Simulation summary

zinc gallium selenide [Ama2], +1% biaxial strain parallel to (001); PBEsol; a 7.859 Å; cell parameter along the b axis 7.847 Å; cell length c 10.80 Å; density ρ 5.194 g/cm3; average nearest-neighbor distance 2.409 Å; minimum first-shell distance around Se 2.368 Å [experiment: unstrained ZnGa2Se4 (phase not stated): density 5.21 g/cm³ (defect chalcopyrite structure uncertain)]
Fe2CoNi5 [Pmmm]; SevenNet-0 (machine-learned potential) (remark: without LO-TO splitting); maximum zone-center phonon frequency (no LO-TO splitting) 282 1/cm
Sr3Eu2Ga9 [R-3m]; PBE+U; a 5.777 Å; cell length c 35.12 Å
Y2Re4SiGeC2 [Amm2], ε_biax = +1.6% in the (001) plane, all other strains zero; PBEsol; average nearest-neighbor distance 2.221 Å; minimum first-shell distance around Ge 2.549 Å; distance from germanium to the furthest atom in its first coordination sphere 2.553 Å
InGaPAs [P3m1], -2.4% biaxial strain parallel to (0001); PET-OMAD-S (machine-learned potential); volume 23.2 Å3/atom
α-Sr3P2O8 [R-3m], +2% uniaxial strain along [11-20]; PBE0@PBE; calculated direct gap Eg,dir 8.327 eV
Ge3Si2C7 [Cm], ε_biax = +2.4% in the (100) plane, all other strains zero; PBE; density of states N(E) averaged over approximately EF ± 0.4 eV 0.179 states/eV per atom; strain energy 14.51 meV per atom; mean biaxial stress (tension positive) 8.211 GPa
Mo2SSe3 [Imm2], -1% biaxial strain parallel to (010); rev-vdW-DF2; calculated electronic band gap 0.83 eV
In2B3As5 [Fmm2], at 0.5 GPa; rev-vdW-DF2; calculated electronic band gap 0.00 eV
CdFeTe2 [P-4m2]; PBE; maximum site-projected spin moment 3.019 μ_B
Hf2ZrSiO8 [R3m]; PBEsol; ΔHf -3.10 eV/atom
CaF2-type PtIn2; PET-MAD-S 1.6 (machine-learned potential) (remark: without LO-TO splitting); maximum zone-center phonon frequency (no LO-TO splitting) 132 1/cm
Al3Ta3As8 [P-6]; PET-OMat-S (machine-learned potential); bulk elastic modulus 29 GPa
W2Mo2S3Se5 [P3m1], -3% biaxial strain in the (0001) plane; MACE-MPA-0+D3(BJ) (machine-learned potential); volume 18.7 Å3/atom
Pb3SnTi2O9 [Pmm2], +2.4% biaxial strain parallel to (010); PET-OMat-S (machine-learned potential); volume 15.0 Å3/atom
Zn2HfSnO6 [R3], +0.5% uniaxial strain along [11-20]; SevenNet-l3i5+D3(BJ) (machine-learned potential); strain energy 0.182 meV per atom; uniaxial stress (tension positive) 1.006 GPa
FeCoPt [Imm2], +1% uniaxial strain along [010]; PBEsol; magnetic moment per atom 1.57 Bohr magnetons per atom
SbAlPAs [R3m]; r2SCAN (remark: doubtful: it includes the strain energy of another functional's geometry); ΔHf -0.14 eV/atom
Mg5S3SeTe [Imm2]; HSE03; calculated direct gap Eg,dir 2.727 eV
La3InB [Pm-3m]; PBE; volume 30.4 Å3/atom
tungsten phosphide [P-6m2]; PBE (remark: without LO-TO splitting); maximum zone-center phonon frequency (no LO-TO splitting) 393 1/cm
chalcopyrite silver thiogallate; PET-OMAD-S (machine-learned potential) (remark: without LO-TO splitting); maximum zone-center phonon frequency (no LO-TO splitting) 349 1/cm [experiment: highest zone-centre phonon 368 cm⁻¹ (a transverse E mode)]
HgZnIn4O8 [F-43m]; PBE (remark: doubtful); mh* (harmonic average over directions) 3.687 m_0
Sn2SeO3 [R-3m]; WC; elastic constant C13 45.95 GPa; elastic constant C33 151.3 GPa; elastic constant C44 42.94 GPa; Poisson's ratio (Voigt–Reuss–Hill average) 0.263; aggregate compressional wave velocity VP 4.735 km/s; vt (polycrystal) 2.685 km/s
Cs2Pb2Br3Cl3 [R-3m]; HSE06@PBE; calculated direct gap Eg,dir 2.249 eV [experiment: CsPbBr1.5Cl1.5 (alloy, Pnma): band gap 2.6 eV (diffuse reflectance)]
Ba2SrTi3O9 [Amm2], -1.5% biaxial strain in the (001) plane, other dimensions held; rigid-ion Morse (force field) (remark: doubtful); strain energy 7.392 meV per atom; mean biaxial stress (tension positive) -6.521 GPa
YNbSe2Te2 [P-6m2]; LDA (VWN); density of states N(E) averaged over approximately EF ± 0.2 eV 0.978 states/eV per atom
germanium dibromide, two-dimensional (2D) nanosheet; PBEsol (remark: without LO-TO splitting); maximum zone-center phonon frequency (no LO-TO splitting) 208 1/cm
GaBSb2 [R3m]; PBEsol; ΔHf 0.29 eV/atom
MgHfSi [P63/mmc]; PBE (remark: doubtful: it includes the strain energy of another functional's geometry); ΔHf -0.16 eV/atom
Sn3ZnO4 [Pmm2], -2.25% biaxial strain in the (001) plane; MACE-MPA-0+D3(BJ) (machine-learned potential); volume 17.6 Å3/atom
CaZnCo2Al8 [Cmmm]; PBE; density ρ 3.530 g/cm3; average nearest-neighbor distance 2.504 Å; a 7.946 Å; cell parameter along the b axis 13.85 Å; cell length c 3.754 Å; mean distance d_avg of the 2 nearest atoms from the Zn site 2.350 Å